DFT (PBEsol) predicts that the (101̄0) surface of TaAl in R3̄m (thickness t = 6.8 Å) has a density of states within about 0.2 eV of the Fermi energy of 0.842 states/eV per atom.
Measurements on WIr (Pmma) find a volume of 14.78 Å³/atom (diffraction). PET-MAD-S 1.6 (machine-learned potential) predicts that B19 WIr has a volume per atom of 14.9 Å³/atom.